Calculated properties

BaCaTi$_{2}$O$_{6}$ in No. 38, fixed BaSrTi$_{2}$O$_{6}$ cell
functional: B3LYP
calculated minimum direct band gap: 3.894 eV

CdTeMoO$_{6}$ in No. 113, -4.5% equibiaxial strain in (001), other strain components zero
functional: HSE06@PBE
calculated minimum direct band gap: 4.372 eV
expt.: unstrained CdTeMoO6 (tetragonal, P-421m): band gap 3.59 eV

bixbyite indium sesquioxide
functional: LDA
calculated energy gap: 1.01 eV
expt.: band gap 2.9 eV (cubic bixbyite)

LaScSn in No. 139
functional: PET-OMAD-S (machine-learned potential)
remark: without LO-TO splitting
ω$_{max}$(Γ): 208 cm-1